Calculated properties

Ba2MgCd3Ge4 [C222], +0.5% isotropic strain within the (001) plane
functional: DFT-r2SCAN
remark: doubtful
density of states N(E) averaged over approximately EF ± 0.2 eV: 0.290 states/eV per atom

AlSiTe [R-3m]
functional: rev-vdW-DF2
remark: without LO-TO splitting
top zone-centre optical mode: 472 1/cm

ZrSn2S5Se [P3m1], (0001) plane strained biaxially by +1.6%, remaining dimensions unchanged
functional: HSE06+D3(BJ)
lowest zone-center optical phonon frequency (negative if imaginary): 25.26 1/cm

ordered Ge0.25Sn0.75O2 [Pmmm]
functional: DFT-PBEsol
remark: without LO-TO splitting
top zone-centre optical mode: 792 1/cm

BaAu2O4 [I41/a], +1.2% uniaxial strain along [001]
functional: PET-OMAD-S+D3(BJ) (machine-learned potential)
atomic volume: 15 Å³ per atom
measured: unstrained BaAu2O4 (I41/a): volume 15.14 Å³/atom (diffraction)

CuIn2PSe2 [I-4m2], under 8 GPa pressure
functional: DFT-PBEsol
remark: without LO-TO splitting
top zone-centre optical mode: 353 1/cm

PbHgSe2 [P3m1]
functional: DFT-PBEsol
calculated minimum direct band gap: 0.314 eV

ZnBr3 [C2]
functional: GAM
lowest zone-center optical phonon frequency (negative if imaginary): 31.35 1/cm
direction-averaged optical dielectric constant: 3.613
zero-frequency electronic refractive index (directional average): 1.901